formula	space group	case	observed	functional	remark	result
μ-Nb6Co7	-	-	-	r²SCAN	-	magnetic moment 0.80 Bohr magnetons per atom
MgNi2Ga	Fm-3m	-	-	GGA-PBEsol	-	cell volume per atom 12.4 Å³ per atom
CsSbTe2	R3m	shear strain of +1.2% between the [0001] and [11-20] directions	-	TASK	doubtful	reciprocal of the direction-averaged inverse hole effective mass 1.483 m0
InGaWO6	P-31c	-	-	PET-MAD-S 1.6 (machine-learned potential)	-	lowest Γ-point phonon frequency excluding acoustic modes (imaginary reported as negative) 70.35 cm⁻¹
CdI2-type zirconium(IV) selenide	-	0.5 GPa	-	optB88-vdW	-	cell volume per atom 25.6 Å³ per atom
La12Pb3Al	P4/mmm	-	-	GGA-PBEsol	-	cell volume per atom 30.6 Å³ per atom
ordered Sr2Zn0.5Cd0.5Ge2OS6	P-4	-	-	TM	-	calculated E_g 2.70 eV
AgRuNi2C	P4/mmm	-	-	AM05	-	cell volume per atom 11.6 Å³ per atom
bcc elemental iron	-	-	volume 11.64 Å³/atom (10 K, diffraction)	LDA	-	cell volume per atom 10.5 Å³ per atom
tin ditelluride (SnTe2)	P6_3mc	-	-	r²SCAN-L	-	density of states N(E) averaged over approximately E_F ± 0.2 eV 0.365 states/eV per atom
Na2Pt3O4	Immm	-	-	GGA-PBEsol	-	reciprocal of the direction-averaged inverse hole effective mass 0.413 m0
RuPt2AgAl4	Pmmm	-	-	r²SCAN	-	density of states N(E) averaged over approximately E_F ± 0.2 eV 0.286 states/eV per atom